orthorhombic LiBaCaCuO$_{4}$ (Pmmm), 1:1 superlattice; SevenNet-l3i5 (machine-learned potential); Debye temperature from elastic constants 381.4 K
orthorhombic CrMnP$_{2}$ (Pmn2$_{1}$); r2SCAN; net spin moment 0.74 μB per atom
tetragonal Nb$_{2}$Ti$_{2}$MoWCo$_{2}$ (P4mm), 1:1 superlattice; PET-OMat-S (machine-learned potential); elastic stiffness c44 39.06 GPa; isotropic Poisson ratio (VRH) 0.367; speed of sound (longitudinal, polycrystalline) 5.208 km s⁻¹; transverse elastic wave velocity in the polycrystal 2.390 km s⁻¹; Debye temperature from elastic constants 323.4 K
wurtzite GaP (P6$_{3}$mc); r2SCAN+rVV10; mean atomic volume 20.1 Å³/atom [experiment: GaP (F-43m): volume 20.24 Å³/atom (diffraction)]
tetragonal Zr$_{8}$Cu$_{2}$AsP (P422), 1:1 superlattice; PET-OMat-S (machine-learned potential); formation energy -0.52 eV/atom
Sc2Ni8ZnAu (P-4m2), 2 + 2 superlattice; WC (remark: doubtful: it includes the strain energy of another functional's geometry); formation energy -0.42 eV/atom
Pd2AgAl (P4/mmm); HSE06; calculated band gap 0.00 eV
rhombohedral RbCs$_{2}$Cu$_{3}$P$_{2}$ (R-3m); r2SCAN; average electron effective mass 0.52 mₑ
cubic CsKNb$_{2}$N$_{4}$ (F-43m); PBEsol (remark: doubtful: two programs disagree under PBEsol); formation energy -0.83 eV/atom
tetragonal BaPtSnGe$_{2}$ (I4mm); HSE06; mean atomic volume 23.3 Å³/atom
rhombohedral TiPt$_{2}$Se$_{3}$S$_{3}$ (R3), 1:1 superlattice; rev-vdW-DF2; directionally averaged hole effective mass (harmonic mean) 0.953 mₑ
monoclinic Sr$_{2}$Ag$_{2}$Bi$_{2}$Se$_{3}$S$_{3}$ (Pm), 1:1 superlattice; SevenNet-0+D3(BJ) (machine-learned potential); formation energy -0.93 eV/atom
Cr2P (Fm-3m); PBEsol; mean atomic volume 13.0 Å³/atom [experiment: Cr2P (Imm2): volume 12.10 Å³/atom (diffraction)]
orthorhombic Sr$_{2}$Mg$_{4}$CuAu (Amm2), 1:1 superlattice; PET-MAD-S 1.6 (machine-learned potential); mean atomic volume 25.7 Å³/atom
orthorhombic Cr$_{4}$CoRh (Pmma), 2:2 superlattice; TM; calculated band gap 0.00 eV
Nb3In (Pm-3n); PBEsol; formation energy -0.01 eV/atom